Experiment gives LiIrAl2 (Fm-3m) a volume of 13.54 Å³/atom (diffraction). We ran DFT (LDA) on LiIrAl2 [Fm-3m, No. 225] and found that its volume is 13 Å³/atom. We ran DFT-PBE on Ga2AlP2As [P3m1, No. 156] and found that its volume is 22 Å³/atom. When normal spinel dimagnesium titanate is calculated with DFT-PBEsol, the volume is 10 Å³/atom. We ran DFT-PBEsol on ordered Ga0.25Al0.75Sb [P-4m2, No. 115] and found that its bulk modulus is 53 GPa. When NaCl-type scandium monophosphide is calculated with DFT-PBE, the density of states within about 0.2 eV of the Fermi level is 0.126 states/eV per atom. We ran PET-OMat-S+D3(BJ) (machine-learned potential) on berndtite (stannic sulfide) [P-3m1, No. 164] (-0.5% biaxial strain in the (0001) plane) and found that its energy relative to the unstrained cell is 0.607 meV/atom and its mean in-plane stress, positive in tension is -0.859 GPa. Measurements on MgSiN2 (wurtzite-derived orthorhombic, Pna21) find a highest zone-centre phonon of 1026 cm⁻¹ (powder, Raman). When magnesium silicon nitride [R-3m, No. 166] is calculated with DFT-PBEsol (remark: without LO-TO splitting), the highest zone-center phonon is 765 cm-1. We ran DFT-PBEsol on WRuRhAl [P4mm, No. 99] and found that its resistivity times mean free path, ρλ (mean over directions) is 7.967 10⁻¹⁶ Ω m², its resistivity times mean free path, ρλ (in the basal plane) is 7.559 10⁻¹⁶ Ω m², its resistivity times mean free path, ρλ (along c) is 8.930 10⁻¹⁶ Ω m², its Poisson's ratio (Hill average) is 0.283, its longitudinal speed of sound in a polycrystal is 5.947 km/s and its transverse speed of sound in a polycrystal is 3.270 km/s. When Zn (P63/mmc) is measured, a = 2.7, c = 5 Å (hexagonal) and the density is 7.14 g/cm³ (hcp, 293 K). When hcp zinc metal is calculated with DFT-PBEsol, the lattice constant a is 2.609 Å, the lattice constant c is 4.797 Å, the density is 7.675 g/cm³, the mean distance to the nearest neighbour is 2.609 Å, the shortest distance from Zn to its first shell of neighbours is 2.609 Å and the longest distance from Zn to its first shell of neighbours is 2.833 Å. When IrPd [P4/mmm] is calculated with DFT-PBE, the density of states within about 0.4 eV of the Fermi level is 1.384 states/eV per atom and the energy of mixing from Pd and Ir in the Fm-3m structure is 187.3 meV/atom. When PtRu2 [P-3m1, No. 164] is calculated with DFT-PBEsol, the resistivity from phonons at 300 K (in the basal plane) is 7.877 μΩ cm, the resistivity from phonons at 300 K (along c) is 15.39 μΩ cm, the electron-phonon coupling constant λ is 0.510 and the electrons' mean free path at 300 K is 5.769 nm. When Ba (Im-3m) is measured, the resistivity is 36 μΩ cm (293 K, electrical conductivity). When elemental barium [Im-3m, No. 229] is calculated with DFT-r2SCAN, the resistivity at 300 K is 25 μΩ cm. We ran PET-OMAD-S (machine-learned potential) on AgCuAl2 [R3m] (remark: without LO-TO splitting) and found that its highest zone-center phonon is 315 cm-1. Experimentally, unstrained LiF (NaCl structure, Fm-3m) has a band gap of 13.6 eV. When rock-salt lithium fluoride (+2% uniaxial strain along [001]) is calculated with DFT-PBEsol, the calculated smallest direct gap is 8.958 eV. Measurements on SnO2 (P42/mnm) at ambient pressure find a volume of 11.91 Å³/atom (diffraction). When rutile SnO2 [P42/mnm] (at 1.5 GPa) is calculated with rigid-ion Morse (force field), the volume is 12 Å³/atom. In experiments on GaSb (F-43m), the highest zone-centre phonon is 226 cm⁻¹ (by Raman scattering, on a bulk sample). We ran DFT-PBEsol on zinc-blende gallium(III) antimonide [F-43m, No. 216] (at 4 GPa) (remark: without LO-TO splitting) and found that its highest zone-center phonon is 241 cm-1. In experiments on GaP (F-43m), the hole mass is 0.5 m_e (298 K), the shear modulus is 56.5 GPa, the Young's modulus is 142 GPa, the C11 is 141.2 GPa (cubic ZnS structure) and the C12 is 62 GPa (zincblende, 300 K). When cubic gallium monophosphide is calculated with DFT-PBEsol, the hole mass (harmonic mean over directions) is 0.205 m_e, the shear modulus (Hill average) is 52.70 GPa, the Young's modulus (Hill average) is 130.9 GPa, the elastic constant C11 is 134.1 GPa and the elastic constant C12 is 59.89 GPa. We ran DFT-PBEsol on ScGaAl2N4 [R3m] and found that its volume is 9 Å³/atom. When Cd2SSe [P-4m2] (-2.4% biaxial strain in the (001) plane) is calculated with DFT-PBE, the hole mass (harmonic mean over directions) is 0.202 m_e, the energy relative to the unstrained cell is 4.938 meV/atom and the mean in-plane stress, positive in tension is -1.155 GPa. When HfNbC2 [P4/nmm] (2 + 2 superlattice) is calculated with DFT-PBEsol (remark: doubtful: the k-mesh, or the interpolation on it, may be too coarse), the resistivity at 300 K is 34 μΩ cm. Experimentally, unstrained AlSb (F-43m) has a band gap of 1.58 eV (indirect). When cubic aluminium antimonide (+3% uniaxial strain along [110], other dimensions held) is calculated with PBE+D3, the calculated band gap is 1.0 eV. We ran DFT-r2SCAN on Si3HfCN3 [P4mm] and found that its density of states within about 0.2 eV of the Fermi level is 0.235 states/eV per atom. We ran r²SCAN+D3(BJ) on B2NP [Cm, No. 8] (-0.75% uniaxial strain along [010]) and found that its calculated band gap is 0.0 eV. We ran DFT-PBEsol on ordered CoGe0.25Si0.75 [R3, No. 146] and found that its bulk modulus is 227 GPa.